Calculated properties

Crystal	expt.	Method	Volume [Å^3/atom]
rocksalt potassium fluoride	volume = 19.11 Å³/atom (diffraction)	r2SCAN meta-GGA	18.8